Computed values

## B2 CoGa [Pm-3m], at 9 GPa
GGA-PBEsol results
remark: without LO-TO splitting
highest-frequency Γ mode without LO–TO splitting: 267 cm⁻¹

## MgGa2GeN4 [I-42m], -1.5% uniaxial strain along [001], other dimensions held
PET-OMat-S (machine-learned potential) results
remark: without LO-TO splitting
highest-frequency Γ mode without LO–TO splitting: 693 cm⁻¹

## thortveitite-type Ge2O7Sc2
GGA-PBEsol results
remark: without LO-TO splitting
highest-frequency Γ mode without LO–TO splitting: 993 cm⁻¹

## As2In4PSb [I-4], biaxially strained by +2% in the (001) plane, cell otherwise fixed
r2SCAN meta-GGA results
remark: without LO-TO splitting
highest-frequency Γ mode without LO–TO splitting: 278 cm⁻¹

## RhCu2In [P4/mmm]
DFT-LDA results
remark: without LO-TO splitting
highest-frequency Γ mode without LO–TO splitting: 238 cm⁻¹

## InAl4P4As [R3m], +2% uniaxial strain along [1-100]
r2SCAN meta-GGA results
remark: without LO-TO splitting
highest-frequency Γ mode without LO–TO splitting: 468 cm⁻¹

## lanthanum gold oxide (LaAuO2) [R-3m]
r2SCAN meta-GGA results
remark: without LO-TO splitting
highest-frequency Γ mode without LO–TO splitting: 638 cm⁻¹

## HfO6Sb2Sr [R3]
HISS results
remark: doubtful; without LO-TO splitting
highest-frequency Γ mode without LO–TO splitting: 766 cm⁻¹

## lead calcium molybdenum oxide (Pb2CaMoO6) [C2/m], with the lattice vectors of Ba2CaMoO6
SevenNet-0+D3(BJ) (machine-learned potential) results
remark: without LO-TO splitting
highest-frequency Γ mode without LO–TO splitting: 688 cm⁻¹

## Se2Si [Ibam]
SevenNet-l3i5+D3(BJ) (machine-learned potential) results
remark: without LO-TO splitting
highest-frequency Γ mode without LO–TO splitting: 494 cm⁻¹
expt.: highest zone-centre phonon = 515 cm⁻¹ (bulk chain structure of edge-sharing tetrahedra, Raman)

## CaIrRuGe2 [I-4m2], on the lattice of CaCoRuGe2
HSE06 hybrid DFT results
remark: without LO-TO splitting
highest-frequency Γ mode without LO–TO splitting: 299 cm⁻¹

## Pd3Zn2Al intermetallic [Cmmm], with the lattice vectors of Cu3Zn2Al
r2SCAN meta-GGA results
remark: without LO-TO splitting
highest-frequency Γ mode without LO–TO splitting: 351 cm⁻¹

## Ga5P2Sb3 [R3m]
r2SCAN meta-GGA results
remark: without LO-TO splitting
highest-frequency Γ mode without LO–TO splitting: 352 cm⁻¹

## Cl6MgRbSb [P312]
GGA-PBEsol results
remark: without LO-TO splitting
highest-frequency Γ mode without LO–TO splitting: 294 cm⁻¹

## BaAgGa3 [I-4m2], on the lattice of BaMgGa3
HSE06 hybrid DFT results
remark: without LO-TO splitting
highest-frequency Γ mode without LO–TO splitting: 160 cm⁻¹

## Nb2CrMn intermetallic [Fm-3m], +2% strain along the [001] axis, no transverse cell relaxation
GGA-PBEsol results
remark: without LO-TO splitting
highest-frequency Γ mode without LO–TO splitting: 261 cm⁻¹

## GeSeTeTl2 [P21/m]
GGA-PBEsol results
remark: without LO-TO splitting
highest-frequency Γ mode without LO–TO splitting: 225 cm⁻¹

## silver sodium tin chloride (AgNaSn2Cl6) [R3]
GGA-PBEsol results
remark: without LO-TO splitting
highest-frequency Γ mode without LO–TO splitting: 237 cm⁻¹

## lanthanum nickel germanide (La2Ni3Ge) [R-3m]
r2SCAN meta-GGA results
remark: without LO-TO splitting
highest-frequency Γ mode without LO–TO splitting: 191 cm⁻¹

## Sr2RuGa intermetallic [R3m], (0001) in-plane biaxial strain of -1.5%
GGA-PBEsol results
remark: without LO-TO splitting
highest-frequency Γ mode without LO–TO splitting: 270 cm⁻¹

## S3Se5W4 [P3m1], (0001) in-plane biaxial strain of +2.4%
GFN1-xTB (tight binding) results
remark: without LO-TO splitting
highest-frequency Γ mode without LO–TO splitting: 406 cm⁻¹

## Si3C [Imm2], -4.5% biaxial strain in the (001) plane, other dimensions held
CHGNet 0.3.0 (machine-learned potential) results
remark: without LO-TO splitting
highest-frequency Γ mode without LO–TO splitting: 872 cm⁻¹

## francium cesium lead fluoride (FrCsPb2F6) [Fm-3m], (111) in-plane biaxial strain of -2.4%
PET-MAD-S 1.6 (machine-learned potential) results
remark: without LO-TO splitting
highest-frequency Γ mode without LO–TO splitting: 463 cm⁻¹

## yttrium silver selenide (YAgSe2) [C2/m], (010) in-plane biaxial strain of +0.5%
r2SCAN meta-GGA results
remark: without LO-TO splitting
highest-frequency Γ mode without LO–TO splitting: 202 cm⁻¹

## barium calcium sulfide (BaCaS2) [R-3m], (0001) in-plane biaxial strain of +0.8%
GGA-PBEsol results
remark: without LO-TO splitting
highest-frequency Γ mode without LO–TO splitting: 241 cm⁻¹

## B2GaO6Sr [R-3], (0001) in-plane biaxial strain of +1%
GGA-PBEsol results
remark: without LO-TO splitting
highest-frequency Γ mode without LO–TO splitting: 1210 cm⁻¹

## MgIn2GeO6 [R-3]
SevenNet-l3i5 (machine-learned potential) results
remark: without LO-TO splitting
highest-frequency Γ mode without LO–TO splitting: 653 cm⁻¹

## BaSr2CaTe4 [P2/m], +0.5% biaxial strain in the (100) plane
r2SCAN meta-GGA results
remark: without LO-TO splitting
highest-frequency Γ mode without LO–TO splitting: 165 cm⁻¹

## beryllium telluride (BeTe) [P42/mnm]
HSE06 hybrid DFT results
remark: without LO-TO splitting
highest-frequency Γ mode without LO–TO splitting: 518 cm⁻¹
expt.: BeTe (F-43m): highest zone-centre phonon = 461 cm⁻¹ (film, Raman scattering)

## strontium gallium oxide (SrGa2O4) [Pnma]
HSE06 hybrid DFT results
remark: without LO-TO splitting
highest-frequency Γ mode without LO–TO splitting: 641 cm⁻¹

## Ti2VSi3 [Amm2], at 12 GPa
r2SCAN meta-GGA results
remark: without LO-TO splitting
highest-frequency Γ mode without LO–TO splitting: 457 cm⁻¹

## BaCaN4 [C2], -2% biaxial strain in the (001) plane
GGA-PBEsol results
remark: without LO-TO splitting
highest-frequency Γ mode without LO–TO splitting: 1602 cm⁻¹